DFT results

When the reaction H* + H* → H2(g) (recombinative desorption) at two neighbouring top atoms (B-H and Ga-H) on H-covered GaN(0001) (H on three top atoms in four, 1.05 nm² cell) is calculated with transition-state theory on HSE06-D3(BJ)//r²SCAN+rVV10 (remark: r2SCAN+rVV10 missed its lab check on barriers), the log10 of the rate constant in s⁻¹ at 700 °C is 2.5, the log10 of the rate constant in s⁻¹ at 900 °C is 4.4 and the log10 of the rate constant in s⁻¹ at 1100 °C is 5.8. We ran rev-vdW-DF2//r²SCAN+rVV10 on bis(cyclopentadienyl)dihydridomolybdenum adsorbed on clean Ru(0001) surface (A = 1.01 nm² per cell) (remark: this method missed its lab check on desorption; crowded by its periodic images; the adsorbed molecule has a nearly broken bond) and found that its ΔE_ads for the molecularly adsorbed state (negative = stable) is -3.81 eV. We ran rev-vdW-DF2//r²SCAN+rVV10 on the reaction SiH3(NiPr2) → SiH2(NiPr2)* + H* (SiH3(NiPr2) = (diisopropylamino)silane) at a full inhibitor layer of (dimethylamino)trimethylsilane (bound by SiMe3(NMe2) → SiC5H14N* + ½ H2; 2.0 per nm²), less one molecule per cell, on clean W(110) surface (A = 1.48 nm² per cell) (remark: not checked against measurements) and found that its energy of the transition state with respect to the separated reactants is -3.11 eV, its surface reaction barrier starting from the adsorbed state is 0.03 eV and its reaction energy from the separated reactants to the adsorbed products is -3.49 eV. When an O atom (neighbours Ga at 1.81 Å (which has 4 O), Zn at 1.95 Å (4 O), In at 2.12 Å (4 O); 4.93 Å from the defect) at an O vacancy holding one H (charge 0; as H on metal; the missing O was bonded to 1 In, 1 Ga and 1 Zn; nearest metals Zn at 1.8 Å, In at 2.4 Å, Ga at 2.8 Å, In at 3.2 Å and Zn at 3.4 Å) in reduced-density amorphous InGaZnO₄ (ρ = 5.53 g cm⁻³) is calculated with LAK on r²SCAN geometries (remark: a learned potential made the glass; it may ionize in a larger cell; this form is never the stable one in HSE06), the site-projected s spin magnetisation (PAW sphere) is 0.011 electrons and the p-electron spin moment of the atom within its PAW sphere is 0.075 electrons. We ran transition-state theory on optB88-vdW//r²SCAN+rVV10 on the reaction Hf(NMe2)4 → C8H23HfN4* + H* (by C-H scission; Hf(NMe2)4 = tetrakis(dimethylamido)hafnium) at a full inhibitor layer of trichloro(propyl)silane (bound by Si(nPr)Cl3 → SiC3H7Cl2* + Cl*; 2.0 per nm²) on bare Cu(111) (1.48 nm² cell, gas at 10 Pa) (remark: not checked against measurements; an unconfirmed saddle; the inhibitors move aside, over an unknown barrier; with estimated vibrations) and found that its Arrhenius parameter E_a for the rate constant from the adsorbed state at 250 °C is 0.24 eV, its log10 of the forward rate constant from the adsorbed state (s⁻¹) at 250 °C is 7.6, its log10(k_−1/s⁻¹) for the reverse step at 250 °C is 8.5 and its log10 of the reaction probability per impingement at T = 250 °C is -3.6. We ran harmonic transition-state theory on rev-vdW-DF2 on splitting of Al(CH₃)₂* into Al(CH₃)* + CH₃* on the mixed aluminum/iridium-terminated IrAl(110) surface (remark: this method missed its lab check on barriers) and found that its log10 of the rate constant of the forward reaction in s⁻¹ at 200 °C is 11.0, its log10 of the rate constant of the forward reaction in s⁻¹ at 300 °C is 11.3, its log10 of the rate constant of the forward reaction in s⁻¹ at 400 °C is 11.6 and its log10(k_rev/s⁻¹) at 300 °C, per site at unit coverages is 6.8. When a single gas-phase pair of neutral H and Mo atoms (in the lowest electronic state located) is calculated with scalar-relativistic r²SCAN, the relative energy E_rel of the second-lowest vs. the lowest electronic configuration found at 0.05 Å is 0.32 eV, the relative energy E_rel of the second-lowest vs. the lowest electronic configuration found at 0.07 Å is 0.55 eV, the relative energy E_rel of the second-lowest vs. the lowest electronic configuration found at 0.1 Å is 0.89 eV, the relative energy E_rel of the second-lowest vs. the lowest electronic configuration found at 0.15 Å is 0.97 eV, the relative energy E_rel of the second-lowest vs. the lowest electronic configuration found at 0.2 Å is 0.72 eV and the relative energy E_rel of the second-lowest vs. the lowest electronic configuration found at 0.25 Å is 0.68 eV. We ran ωB97M-V//PBE0-D3(BJ) on the gas-phase reaction TiCl3(NSi2H6) → TiCl3 + NSi2H6 (NSi2H6: disilylamido) (remark: not checked against measurements; unsure, as CCSD(T) disagrees) and found that its BDE_298 is 345.4 kJ/mol, its Gibbs free energy change of the reaction at 298 K and 1 bar is 287 kJ/mol, its Gibbs free energy change of the reaction at 500 K and 1 bar is 248 kJ/mol and its Gibbs free energy change of the reaction at 700 K and 1 bar is 211 kJ/mol. We ran HSE06 on r²SCAN geometries on GaN (P63mc) with Si on 2.78% of the Ga sites (1.2×10²¹ cm⁻³) (periodic array of neutral dopants, at the undoped r2SCAN lattice, no spin-orbit coupling) (remark: this method missed its lab check) and found that its ΔE_BM (pristine host, rigid-band model, equal electron density) is 1.528 eV, its electron optical mass (pristine host, rigid-band model, same carrier concentration) is 0.446 m_0 and its unscreened plasma frequency ħω_p (rigid-band model of the undoped host, same electron density) is 1.94 eV. We ran r²SCAN+rVV10 on ZrO₂ with the monoclinic P21/c structure and 12.5% cationic substitution by C (relaxed lattice parameters and positions (zero stress), one Zr₂₈C₄O₆₄ SQS, no configurational averaging) and found that its ⟨Z*⟩ of C is 2.68 e, its ⟨Z*⟩ of Zr is 5.15 e and its ⟨Z*⟩ of O is -2.42 e. When Al substituting for Si at the coincidence interface of C54 TiSi2(001) with Ru(0001) (one solute atom per 0.79 nm², matched at 1:3 surface cells, rotated by 29.9°, Ru strained by 2% and 1.4%, with a the shortest axis and c the longest) is calculated with r²SCAN (remark: this method missed its lab check; an idealized interface, with no sites tried inside the Ru; the conductor would break within itself first), the ΔW_sep per solute atom (Rice-Wang), solute on the TiSi₂ fracture surface, negative for embrittlement is -0.44 eV and the areal change in work of separation caused by the solute (negative if embrittling), solute on the TiSi₂ fracture surface is -0.09 J m-2. We ran transition-state theory on optB88-vdW//r²SCAN+rVV10 on the reaction Si-H* + MoOCl4 → Si-Cl* + MoHOCl3 on (101)-oriented α-cristobalite SiO₂ with surface Si–H species at an areal density of 4.9 nm⁻² (supercell area 1.63 nm², p_gas = 10 Pa) (remark: r2SCAN+rVV10 missed its lab check on sticking probabilities) and found that its Arrhenius parameter E_a for the rate constant from the adsorbed state at 250 °C is 1.14 eV, its log10 of the forward rate constant from the adsorbed state (s⁻¹) at 250 °C is 1.2, its log10(k_−1/s⁻¹) for the reverse step at 250 °C is 0.3 and its log10 of the reaction probability per impingement at T = 250 °C is -10.6. When the Ti_Co defect 0.7 Å beneath the Si-terminated (111) surface of CoSi₂ is calculated with rev-vdW-DF2, the Ti z-coordinate relative to the top atoms of the clean slab (positive towards vacuum) is -0.23 Å, the displacement Δr of Ti from its nominal lattice site is 0.46 Å, the nearest Ti–Si separation is 2.57 Å, the Ti Bader charge is 1.13 e and the max. host atom displacement is 0.55 Å. When a single gas-phase pair of neutral Ar and Ca atoms (in the lowest electronic state located) is calculated with scalar-relativistic r²SCAN, the energy of the HOMO with the atoms 0.2 Å apart is -4.82 eV, the energy of the HOMO with the atoms 0.25 Å apart is -3.80 eV, the energy of the HOMO with the atoms 0.3 Å apart is -3.24 eV, the energy of the HOMO with the atoms 0.35 Å apart is -1.78 eV, the energy of the HOMO with the atoms 0.4 Å apart is -2.20 eV and the energy of the HOMO with the atoms 0.45 Å apart is -2.65 eV. We ran DLPNO-CCSD(T)/CBS//B3LYP-D4 plus ωB97M-V/SMD solvation on the aqueous cleavage of the Si-Si bond of SiH2(OH)-SiH2BH3⁻ (a cluster model of boron-doped silicon) by water (+3 explicit H2O, pure H2O, direct, no adduct) (remark: this method missed its lab check) and found that its Gibbs free energy of association of the separated reactants into the reactant complex at 25 °C is 18.6 kJ/mol, its free energy of activation (ΔG‡) measured from the separate reactants for Si-Si bond rupture accompanied by Si-O bond formation and 4 hydrogen transfers at 25 °C is 185.0 kJ/mol and its Gibbs free energy change from the separated reactants to the product complex at 25 °C is -86.2 kJ/mol. When gaseous Ni(N2) (name: (dinitrogen)nickel) is calculated with ωB97M-V//ωB97X-D3(BJ), the singlet–triplet electronic energy gap (E_T − E_S) is 0.25 eV. When single Hf atom on free-standing ML 1H-MoSe₂ with one empty Se column is calculated with HSE06+rVV10 on r²SCAN+rVV10 geometries (remark: the same calculation in r2SCAN+rVV10 missed its lab check), the E_ads at the most favorable site, referenced to the isolated atom, positive for binding is 6.64 eV, the energy at the penetration transition state, referenced to the free atom is -4.69 eV, the most favourable site energy, adatom on the perfect sheet taken as zero is -4.43 eV and the relative energy of the pass-through transition state (zero: adatom on pristine sheet) is -2.48 eV. We ran CCSD(T)//PBE0-D3(BJ) on the gas-phase reaction Zn(acac)2(AsH3) → Zn(acac)2 + AsH3 (acac: acetylacetonato) (remark: not checked against measurements; a ligand is only loosely held) and found that its BDE_298 is 13.5 kJ/mol. We ran HSE06 on a B-on-Hf substitution (B_Hf) in monoclinic hafnium oxide (net magnetization 2 μB (q = +1), 1 μB (q = 0)) (remark: it has rearranged away from the named sites; the same atoms are lower as another defect; the host also self-traps holes; such energies were too low in their lab check) and found that its E_opt (vertical), hole photoionization to the valence band from charge +1 is 1.77 eV. We ran HSE06-D3(BJ)//r²SCAN+rVV10 on the etch step (*Ge)(*Si)(*SiH)SiF + HF(g) + H2O(g) → (*Ge)(*SiH)SiF2 + *SiH + H2O(g) (HF breaking the Si-Si back bond, with H2O as the proton's relay; Ge in place of one of the site's Si neighbours) on dimer-reconstructed Si(100)-(2×1) surface with each dimer atom capped by one H (surface area of 1.18 nm² per cell) (remark: not checked against measurements) and found that its total adsorption energy of both molecules before reaction, negative if bound is -0.78 eV, its energy of reaction between the separated reactants and the separated products is -0.67 eV, its reaction energy before product desorption, relative to the separated reactants is -0.98 eV and its E_des of the gaseous product is 0.30 eV. When hexagonal tungsten carbide (WC) [P6̄m2, hexagonal] (WC prototype, [21̄1̄0] tensile loading, all other stresses zero) is calculated with r²SCAN, the min. phonon freq. (20% tensile strain, small-supercell q-points, excl. Γ acoustic modes, imaginary if < 0) is 3.40 THz. We ran r²SCAN + a Boltzmann size-effect model on YRh2Si2 [I4/mmm] ((001) top surface, current in that plane and perpendicular to [100], single crystal with fully diffuse surfaces) (remark: not checked against measurements; its bulk resistivity comes from a calculation that missed its lab check) and found that its thin-film resistivity at 295 K and 5 nm thickness is 50.0 uOhm cm, its thin-film resistivity at 295 K and 10 nm thickness is 38.3 uOhm cm and its thin-film resistivity at 295 K and 20 nm thickness is 31.7 uOhm cm. When a bilayer of α-In2Se3-type In2S3 (fourfold side down) in AbBcA AbBcA stacking (sites labeled bottom to top, uppercase for anions and lowercase for cations) is calculated with optB86b-vdW (remark: not checked against measurements; rough, as the gap is nearly or fully closed; a layer's own planes slip at some shifts, so it may keep its form only by symmetry), the electrostatic potential step Δφ across the slab (vacuum above minus below) is -2568.5 mV. When hexagonal tantalum nitride (TaN) [P6̄2m, hexagonal] is calculated with r²SCAN, the compression modulus is 324 GPa. When TaN (P-62m) is measured, the bulk modulus is 288 GPa (powder, synchrotron X-ray diffraction in a diamond anvil cell).